DFT results

B4 zinc oxide
functional: DFT-PBEsol
remark: without LO-TO splitting
top optical phonon: 532 cm-1
experimental value: highest zone-centre phonon 552 cm⁻¹ (the silent B1 mode, at 10 K, by inelastic neutron scattering, on a single crystal)

YGaN$_2$ in P3m1, No. 156
functional: DFT-PBE
volume: 15.1 Å³/atom